Calculated properties

Formula  Symmetry  Case  Method  Remark  Result  experiment
1T-PtSe2  P-3m1  -3% uniaxial strain along [1-100]  optB88-vdW  doubtful: it relaxed to a cell whose proportions differ from the given one's by over 8%  cell volume per atom 21.8 A^3/atom  unstrained PtSe2 (P-3m1): volume 20.18 Å³/atom (diffraction)
tetragonal Cl1 Cu2 F1  P4/mmm, #123  -  PBEsol  -  minimum optical phonon frequency ω_min at the Γ point (imaginary modes negative) -98.59 1/cm  -
orthorhombic Cs1 F4 Mn1 Rb1  Pna21, #33  -  PBE+U  -  maximum local spin moment 4.630 μB  -
tetragonal Hg1 Pb4 S5  I-4m2, #119  -  PBE  doubtful  hole conductivity effective mass (directional harmonic mean) 0.744 m₀  -